compound, symmetry, case, method, remark, result, expt.
chalcopyrite silver aluminum ditelluride, -, -, r²SCAN, -, formation energy per atom -0.4 eV per atom, -
Al4 As2 Bi1 N1, "I-4, No. 82", -, GGA-PBEsol, -, K0 80 GPa, -
Pb7 Sn3, "C2/m, No. 12", -, GGA-PBEsol, -, ρ_calc 10.34 g/cm3; nearest-neighbor distance averaged over all atoms 3.385 Å; length of lattice vector a 17.41 Å; lattice parameter b 4.945 Å; lattice parameter c 6.890 Å; β (conventional cell) 102.0 °, -
Al2In3NAs4, Cm, -, MACE-MPA-0 (machine-learned potential), -, arithmetic mean of the Voigt and Reuss shear moduli 26.74 GPa; Young's modulus E in the Hill approximation 70.87 GPa; Γ-point frequency of the computational cell's topmost phonon branch 613.4 1/cm; excess enthalpy over a mechanical mixture of Imm2 In5NAs4 and Imm2 Al5NAs4 4.727 meV per atom; isotropic Poisson ratio (VRH) 0.325; empirically estimated Vickers hardness 4.037 GPa, -
platinum digermanide, "Pnnm, No. 58", ε_biax = +1% in the (001) plane, HSE, -, "near-Fermi-level density of states (DOS, window half-width ≈ 0.2 eV) 0.279 states/eV per atom; strain energy per atom 3.234 meV per atom; average in-plane stress (σxx + σyy)/2 (tensile > 0) 3.050 GPa", -
Ba2 O6 Pt1 Zr1, "Fm-3m, No. 225", -, r²SCAN, -, V/N 14 Å3/atom, -
S1 Te5 Zr3, "P3m1, No. 156", -, PET-OMAD-S (machine-learned potential), doubtful: it includes the strain energy of another functional's geometry, formation energy per atom -1.0 eV per atom, -
LaAgSe2, P2/m, -, PET-OMat-S (machine-learned potential), -, arithmetic mean of the Voigt and Reuss shear moduli 16.53 GPa; Young's modulus E in the Hill approximation 43.69 GPa; isotropic Poisson ratio (VRH) 0.322; polycrystalline longitudinal elastic wave velocity vl 3.304 km/s; shear sound speed (polycrystalline) 1.695 km/s; ΘD (elastic) 183.6 K, -
β-TiBr3, P63/mcm, at 2 GPa, LDA, -, theoretical VBM–CBM gap 0.0 eV, -
aluminium nitride, "R3m, No. 160", "ε_[0001] = -0.8%, uniaxial", MEAM (force field), -, V/N 10 Å3/atom, unstrained AlN (P63mc): volume = 10.43 Å³/atom (diffraction)
Zn4OS3, Pmn21, -, DD-RSH-CAM, -, theoretical minimum direct band gap 3.655 eV, -
Mg1 Pb2 S3, "P-3m1, No. 164", -, r²SCAN, -, electron effective mass m* 0.30 mₑ, -
Ba2 Cd1 In2 Mg1 Pt4, "C222, No. 21", -, HSE, -, theoretical VBM–CBM gap 0.0 eV, -
As1 B4 N2 P1, "P3m1, No. 156", pressure: 3 GPa, GGA-PBEsol, without LO-TO splitting, highest phonon wavenumber at q = 0 (without LO–TO splitting) 993 1/cm, -
Co1 Mn3, "Pm-3m, No. 221", -, WC, doubtful, "near-Fermi-level density of states (DOS, window half-width ≈ 0.2 eV) 1.384 states/eV per atom; Fermi-surface average of vF 2.808 10⁵ m/s", -
C1 Rh1 Ti2, "P63/mmc, No. 194", in the unit cell of V2RhC, OFR2, -, "near-Fermi-level density of states (DOS, window half-width ≈ 0.2 eV) 0.439 states/eV per atom", -